Simulation summary

With r2SCAN+U, we obtain for Mn2AsO6 [P321] an electrons per atom (filled shells, O 2p) of 5.0 and a band centre from the Fermi level (filled shells, O 2p) of -4.10 eV.

Calculations on Ba2AgBiO6 [C2/m, #12] with DFT (r2SCAN) yield an elastic constant (C44) of 35.7 GPa, an elastic constant (C55) of 18.1 GPa, an elastic constant (C66) of 20.2 GPa, an elastic constant (C15) of -21.4 GPa, an elastic constant (C25) of -12.0 GPa and an elastic constant (C35) of -31.7 GPa.

Calculations on NaLa6OsI12 [R-3, #148] with r2SCAN+rVV10 yield a formation energy of -1.55 eV per atom.

With DFT (r2SCAN), we obtain for HfTiCoCu [F-43m, #216] a formation energy of -0.21 eV per atom.

With r2SCAN shifted to the HSE06 gap, we obtain for Sr2PtO4 [I41/acd, #142] a refractive index at long wavelengths of 2.37, an electronic permittivity of 5.60, a refractive index at 589 nm of 2.58, a birefringence at long wavelengths of 0.196, a birefringence at 589 nm of 0.365 and an onset of direct absorption at 1 per μm of 2.92 eV.

Calculations on CdRhF6 [R-3, #148] with DFT (r2SCAN) yield a shear modulus of 14.6 GPa, a Young's modulus of 37.5 GPa, a Poisson ratio of 0.29, a density of 4.99 g/cm³, a hydrostatic bulk modulus of 27.6 GPa and a universal anisotropy index of 4.2.

As measured, C10H22MnN4O16P4 (P-1) has a volume of 9.59 Å³/atom (291 K, diffraction). With r2SCAN+U+rVV10, we obtain for C10H22MnN4O16P4 [P-1, #2] a volume of 9.2 Å³ per atom.

Calculations on TaV2W3Mo6 [Cmmm, #65] with DFT (r2SCAN) yield a resistivity times mean free path along worst axis of 11.8 ×10⁻¹⁶ Ω m².